crystal, space group, case, functional, remark, result, measured
InGa6P5As2, "R3m, no. 160", -, vdW-DF-C09, -, calculated energy gap 0.50 eV, -
PbCrF6, "R-3m, no. 166", -, r2SCAN meta-GGA, -, D(E) averaged from about 0.2 eV below to about 0.2 eV above EF 0.654 states/eV per atom; spin polarisation near the Fermi level 100 %; largest local spin magnetic moment μ_spin 2.042 μB, -
GaB2As3, P63mc, on the lattice of AlB2As3, DFT (PBEsol), -, D(E) averaged from about 0.4 eV below to about 0.4 eV above EF 0.117 states/eV per atom, -
Zn3Se2Te, "I-4m2, no. 119", "uniaxially strained by +3% along [100], zero transverse strain", Stillinger-Weber (force field), -, energy difference ΔE with respect to the unstrained lattice 8.427 meV atom⁻¹; uniaxial stress σ (positive in tension) 3.459 GPa, -
C6H14O5, "C2, no. 5", under 3 GPa, r2SCAN meta-GGA, -, directionally averaged hole effective mass (harmonic mean) 1.974 m0, -
Ba2SnSeS6, "Pmn2_1, no. 31", -, LAK, -, directionally averaged hole effective mass (harmonic mean) 0.636 m0, -
Na2MnSnS4, "I-4, no. 82", -, PBEsol+DMFT, -, largest paramagnetic-state d-shell local moment at long times 4.709 μB; highest instantaneous on-site magnetic moment of the d electrons 4.740 μB, -
NiC2N2SeS, "Cm, no. 8", 120° spiral magnetic order, LDA+U, -, largest local spin magnetic moment μ_spin 1.373 μB, -
monoclinic AlNbO4, -, -, r2SCAN+rVV10, doubtful, directionally averaged hole effective mass (harmonic mean) 2.922 m0, -
HfIr, "P4/mmm, no. 123", -, HSE06 hybrid DFT, -, D(E) averaged from about 0.2 eV below to about 0.2 eV above EF 0.481 states/eV per atom; Fermi velocity averaged over the Fermi surface 7.335 10⁵ m/s, -
CaSeF, "C2/m, no. 12", -, PBEsol+D3, -, directionally averaged hole effective mass (harmonic mean) 2.284 m0, -
TaRuCoGa, F-43m, -2% biaxial strain in the (111) plane, r2SCAN meta-GGA, -, magnetic moment per atom 0.25 μB per atom, -
ScAg3As2O8, "C2/m, no. 12", biaxially strained by +2.4% in the (100) plane, HSE06 hybrid DFT, -, volume 14.0 Å3/atom, -
cubic LaH2, -, -, DFT (PBEsol), -, volume 14.6 Å3/atom, volume 15.17 Å³/atom (diffraction)
Nb3Cr5C4, "P4mm, no. 99", nonmagnetic calculation, DFT (PBEsol), -, D(E) averaged from about 0.4 eV below to about 0.4 eV above EF 0.709 states/eV per atom; total energy with respect to the ferromagnetically initialized calculation 25.54 meV per Cr atom, -
SrPtSbAs, "P2_1/m, no. 11", -, DFT (PBEsol), -, calculated energy gap 0.00 eV, -
BaAl4Se7, "C2/c, no. 15", -, MACE-MPA-0 (machine-learned potential), -, G_VRH 14.07 GPa; Young's modulus E in the Hill approximation 36.74 GPa; νH 0.306; longitudinal acoustic velocity (polycrystalline average) 3.668 km/s; S-wave velocity of the polycrystalline material 1.940 km/s; ΘD (elastic) 208.9 K, -
MnCoNi14, "Amm2, no. 38", "uniaxially strained by -3.6% along [010], zero transverse strain", MEAM (force field), -, energy difference ΔE with respect to the unstrained lattice 16.12 meV atom⁻¹; uniaxial stress σ (positive in tension) -13.91 GPa, -
InAl3AsSb3, "Amm2, no. 38", -, DFT (PBEsol), -, heat of formation -0.15 eV per atom, -
TiW2S8, "P-3m1, no. 164", -, MS0, doubtful: it includes the strain energy of another functional's geometry, heat of formation -0.35 eV per atom, -
CuAsN2, I-42d, -, PET-OMAD-S (machine-learned potential), -, stiffness matrix element C44 80.83 GPa; νH 0.326; longitudinal acoustic velocity (polycrystalline average) 6.306 km/s; S-wave velocity of the polycrystalline material 3.203 km/s; ΘD (elastic) 478.0 K, -
Tl2WF6, "P-3m1, no. 164", -, DFT (PBEsol), -, D(E) averaged from about 0.2 eV below to about 0.2 eV above EF 1.655 states/eV per atom; G_VRH 4.60 GPa; Young's modulus E in the Hill approximation 13.07 GPa; stiffness matrix element C11 32.32 GPa; stiffness matrix element C12 27.50 GPa; stiffness matrix element C13 25.36 GPa, -
Cu2CdSiTe3S, Pc, -, HSE06 hybrid DFT, -, heat of formation -0.37 eV per atom, -
ordered NiAl0.5In0.5, "Pmma, no. 51", sheared by +2.4% between the [010] and [100] axes, r2SCAN meta-GGA, -, mean nearest-neighbor separation 2.463 Å; shortest Al nearest-neighbour distance 2.397 Å; longest center-to-vertex distance in the Al coordination polyhedron 2.945 Å, -